Simulation summary

According to AM05, AuI3Rb (C2/m, #12) has a formation energy of -0.6 eV/atom.
At the r2SCAN+rVV10 level, BiCu3O2(SeO3)2Cl (Pmmn) shows a formation energy of -1.0 eV/atom.
At the B3LYP level, NaCl-type HNa shows a formation energy of -0.3 eV/atom. In the lab, it shows a formation enthalpy of -56.3 kJ/mol, or -0.292 eV per atom (at 298 K, from a table of selected values).
According to vdW-DF2, CsHgSe3Y (Cmcm, #63) has a formation energy of -1.2 eV/atom.
According to PBE+D3, O3Sb2 (Fd-3m, #227) has a formation energy of -1.3 eV/atom. Experiment gives it a formation enthalpy of -708.8 kJ/mol (cubic, 298 K).
At the r2SCAN0 level, BrIn (Cmcm, #63) shows a formation energy of -0.8 eV/atom. In the lab, it shows a formation enthalpy of -175.3 kJ/mol (298.15 K).
At the SCAN level, rock-salt NNb shows a formation energy of -1.1 eV/atom. Measurements on NNb (ε, hexagonal, P63/mmc) find a formation enthalpy of -236.6 kJ/mol.
According to revPBE, Co2GaTi (Fm-3m, #225) has a formation energy of -0.5 eV/atom. In the lab, Co2GaTi (Fm-3m) shows a formation enthalpy of -217 kJ/mol (give or take 0.027, at 298 K, by direct synthesis calorimetry).
According to GGA-PBEsol, Li2Mo2O11Se2 (Pmn2_1, #31) has a formation energy of -1.7 eV/atom.
According to revPBE+D3, Bi2MnTe4 (R-3m) (remark: D3 may have made this false) has a formation energy of -0.3 eV/atom.
At the revPBE level, CuSO4 (Pnma) (remark: it relaxed far from the starting structure) shows a formation energy of -0.9 eV/atom. When CuSO4 (Pnma) is measured, the formation enthalpy is -771.4 kJ/mol, or -1.333 eV/atom (orthorhombic).
At the DFT-LDA level, Au2Ge2La (I4/mmm, #139) shows a formation energy of -0.7 eV/atom.
At the AM05 level, BaMn2Sb2 (I4/mmm, #139) shows a formation energy of -0.3 eV/atom.
At the BEEF-vdW level, rutile O2Sn shows a formation energy of -1.6 eV/atom. Experimentally, it has a formation enthalpy of -580.7 kJ/mol, or -2.006 eV/atom (tetragonal, 298 K).
At the revPBE level, Ga2O4Sr (P2_1/c, #14) shows a formation energy of -2.1 eV/atom.
At the r2SCAN+D4 level, CaWO4 (I41/a) shows a formation energy of -2.9 eV/atom. Measurements on it find a formation enthalpy of -1645.2 kJ/mol (single crystal, 298 K).
According to GGA-PBE, D019 Al3Y (P6_3/mmc, #194) has a formation energy of -0.4 eV/atom. In experiments on Al3Y (P63/mmc), the formation enthalpy is -186 kJ/mol, or -0.481 eV per atom (give or take 0.019, at 298 K, by high-temperature Calvet calorimetry).
According to DFT-LDA, α-ClIn has a formation energy of -0.9 eV/atom. In the lab, ClIn (P213) shows a formation enthalpy of -186.2 kJ/mol (cubic, 298 K).
According to GGA-PBE, AgTe2Tl (I-4m2, #119) has a formation energy of 0.0 eV/atom. Experiment gives it a formation enthalpy of -71.51 kJ/mol (298 K, EMF).
According to GGA-PBEsol, pyrite-type NiS2 has a formation energy of -0.4 eV/atom. Experimentally, it has a formation enthalpy of -131.4 kJ/mol, or -0.454 eV/atom (298 K).
According to rev-vdW-DF2, CoPS3 (C2/m, #12) has a formation energy of -0.3 eV/atom.
At the r2SCAN meta-GGA level, zinc-blende BSb shows a formation energy of 0.3 eV/atom.
At the PET-OMat (a learned potential that was trained on PBE), at its own relaxed structure and not DFT's level, calcite-type CMgO3 shows a formation energy of -2.0 eV/atom. Experiment gives it a formation enthalpy of -1095.8 kJ/mol, or -2.2714 eV/atom (298 K).
At the optB86b-vdW level, O4VY (I4_1/amd, #141) shows a formation energy of -3.2 eV/atom.
According to r2SCAN meta-GGA, Bi2I4O13 (P2_12_12_1, #19) has a formation energy of -0.6 eV/atom.
At the BLYP level, AlCaN3Si (Cc, #9) shows a formation energy of -1.3 eV/atom.
According to revTPSS, Heusler InPd2Zr has a formation energy of -0.7 eV/atom.
At the HSE06+D3 level, gamma-CuI shows a formation energy of -0.3 eV/atom. When it is measured, the formation enthalpy is -67.8 kJ/mol (marshite, 298 K).
According to DFT-LDA, Ba3MgSb2O9 (P63/mmc) has a formation energy of -2.6 eV/atom.
At the revPBE level, hexagonal AsMn shows a formation energy of -0.2 eV/atom. When it is measured, the formation enthalpy is -57.3 kJ/mol (kaneite, single crystal, 298.15 K).
According to LAK, MgO (Fm-3m) has a formation energy of -3.0 eV/atom. In experiments on it, the formation enthalpy is -601.7 kJ/mol (298.15 K, coarse-grained).
At the r2SCAN meta-GGA level, BaHgSe2 (Pmc2_1, #26) shows a formation energy of -1.4 eV/atom.